Formula & Space group & Functional & Result & experiment \\
\hline
trigermanium tetranitride & #220 & DFT (PBEsol) & estimated Vickers hardness (empirical correlation) 15.16 GPa; longitudinal sound velocity v$_l$ (polycrystalline) 7.499 km/s; transverse wave speed c$_T$ in a polycrystalline solid 4.177 km/s; elastic Debye temperature θ$_D$ 617.2 K & Ge3N4 (Fd-3m): nanoindentation hardness 31 GPa (polycrystal, nanoindentation) \\
SnGe$_4$SiN$_8$ & #216 & SevenNet-l3i5 (machine-learned potential) & estimated Vickers hardness (empirical correlation) 17.71 GPa & - \\
Al$_5$Ga$_3$P$_4$As$_4$ & #8 & DFT (PBEsol) & estimated Vickers hardness (empirical correlation) 6.177 GPa; longitudinal sound velocity v$_l$ (polycrystalline) 5.891 km/s; transverse wave speed c$_T$ in a polycrystalline solid 3.361 km/s; elastic Debye temperature θ$_D$ 396.9 K & - \\
Al$_7$P$_4$Sb$_2$As & #1 & DFT (PBEsol) & estimated Vickers hardness (empirical correlation) 5.875 GPa; longitudinal sound velocity v$_l$ (polycrystalline) 6.200 km/s; transverse wave speed c$_T$ in a polycrystalline solid 3.457 km/s; elastic Debye temperature θ$_D$ 403.0 K & - \\
B$_8$P$_6$SbAs & #38 & GFN1-xTB (tight binding) & estimated Vickers hardness (empirical correlation) 18.84 GPa; longitudinal sound velocity v$_l$ (polycrystalline) 9.108 km/s; transverse wave speed c$_T$ in a polycrystalline solid 5.687 km/s; elastic Debye temperature θ$_D$ 801.3 K & - \\
Al$_2$GaB$_3$N$_6$ & #157 & DFT (PBEsol) & estimated Vickers hardness (empirical correlation) 21.46 GPa; longitudinal sound velocity v$_l$ (polycrystalline) 10.49 km/s; transverse wave speed c$_T$ in a polycrystalline solid 5.963 km/s; elastic Debye temperature θ$_D$ 974.2 K & - \\
Ga$_3$Al$_3$Sb$_2$PAs$_3$ & #8 & DFT (PBEsol) & estimated Vickers hardness (empirical correlation) 5.755 GPa; longitudinal sound velocity v$_l$ (polycrystalline) 5.096 km/s; transverse wave speed c$_T$ in a polycrystalline solid 2.905 km/s; elastic Debye temperature θ$_D$ 332.4 K & - \\
Ga$_2$AlAsP$_2$ & #20 & DFT (PBEsol) & estimated Vickers hardness (empirical correlation) 7.155 GPa; longitudinal sound velocity v$_l$ (polycrystalline) 5.991 km/s; transverse wave speed c$_T$ in a polycrystalline solid 3.444 km/s; elastic Debye temperature θ$_D$ 412.7 K & - \\
InGa$_5$P$_2$As$_4$ & #6 & DFT (PBEsol) & estimated Vickers hardness (empirical correlation) 6.366 GPa; longitudinal sound velocity v$_l$ (polycrystalline) 5.022 km/s; transverse wave speed c$_T$ in a polycrystalline solid 2.890 km/s; elastic Debye temperature θ$_D$ 337.9 K & - \\
B$_4$AsP$_3$ & #215 & GFN1-xTB (tight binding) & estimated Vickers hardness (empirical correlation) 20.06 GPa; longitudinal sound velocity v$_l$ (polycrystalline) 9.696 km/s; transverse wave speed c$_T$ in a polycrystalline solid 6.096 km/s; elastic Debye temperature θ$_D$ 866.7 K & - \\
Ga4Al2As5P & C222 & DFT (PBEsol) & estimated Vickers hardness (empirical correlation) 6.521 GPa; longitudinal sound velocity v$_l$ (polycrystalline) 5.327 km/s; transverse wave speed c$_T$ in a polycrystalline solid 3.068 km/s; elastic Debye temperature θ$_D$ 360.5 K & - \\